First-principles data

| formula | symmetry | case | observed | method | remark | computed smallest direct gap [eV] |
|---|---|---|---|---|---|---|
| InGa2Al2As5 | Cm | biaxially strained by +1% in the (001) plane | - | r²SCAN+D3(BJ) | - | 1.217 |
| SiGeO4 | Cmmm | - | - | GW (G₀W₀@PBE) | - | 5.370 |
| vacancy-ordered double perovskite Cs2SnCl6 | Fm-3m | -2% biaxial strain in the (001) plane | unstrained Cs2SnCl6 (vacancy-ordered double perovskite, Fm-3m): band gap 3.9 eV | PBE0@PBE | - | 4.626 |
| SrTiO3 | Amm2 | at 6 GPa | SrTiO3 (cubic perovskite) at ambient pressure: smallest direct gap 3.75 eV (Γ-Γ) | GW (G₀W₀@PBE) | - | 3.746 |
| Ta3SbO10 | Pm | - | - | GGA-PBE | - | 1.668 |
| TiSnS4 | - | sheet, +2.4% biaxial strain in its plane | - | PW91 | doubtful: the gap is so narrow that the bands may be crossed or inverted | 0.611 |
| ReO3-type WO3 | - | biaxially strained by +1% in the (001) plane | unstrained WO3 (P21/c): smallest direct gap 3.5 eV (direct optical gap, photoelectrochemical) | GW (G₀W₀@PBEsol) | - | 2.101 |
| SnO | Cmc2_1 | - | SnO (P4/nmm): smallest direct gap 2.27 eV | GLLB-SC | - | 2.684 |
| SiO2 | C222_1 | ε = +3% along [001], all other strain components zero | unstrained SiO2 (P42/mnm): optical gap 8.75 eV (single crystal, 290 K, optical absorption threshold) | HSE06@PBE | - | 7.442 |
| BaPbZr2O6 | Amm2 | biaxially strained by -3% in the (100) plane | - | GGA-PBEsol | - | 3.617 |
| orthorhombic BaF2 | Pnma | - | BaF2 (Fm-3m): smallest direct gap 11.0 eV (far-UV reflectance) | HSE06@PBE | - | 9.352 |
| TiWSe5 | Pmn2_1 | at 2.5 GPa | - | GGA-PBE | - | 0.554 |
| CuAu-ordered GaAlAs2 | P-4m2 | - | - | HSEsol | - | 2.015 |
| Ga2O3 | R3m | at the lattice parameters of Al2O3 | unstrained Ga2O3 (β, C2/m): smallest direct gap 4.9 eV (ARPES) | GGA-PBE | - | 2.960 |
| ZnSnSi2O7 | C2 | - | - | GGA-PBE | - | 2.781 |
| HfSnS4 | P-3m1 | - | - | HSE | - | 2.467 |
| α-Pb3V2O8 | - | - | - | HSE | - | 4.053 |
| Pb2HfTiS6 | Amm2 | - | - | HSE | - | 1.795 |
| Ga2AlAs3 | P3m1 | at the lattice parameters of In2AlAs3 | - | HSE03 | - | 0.450 |
| galena (PbS) | Fm-3m | - | smallest direct gap 0.41 eV (rocksalt, 300 K) | AM05 | - | 0.313 |
| Ga7AlSb8 | P-4m2 | - | - | HSE06@PBE | - | 0.839 |
| HfSTe | F-43m | - | - | HSE | - | 0.311 |
| W4S7Te | Cm | +1.6% strain applied along the [100] axis | - | vdW-DF2 | - | 1.614 |
| SnSi4C5 | P3m1 | +1.5% biaxial strain in (0001), no Poisson relaxation | - | GFN1-xTB (tight binding) | - | 2.698 |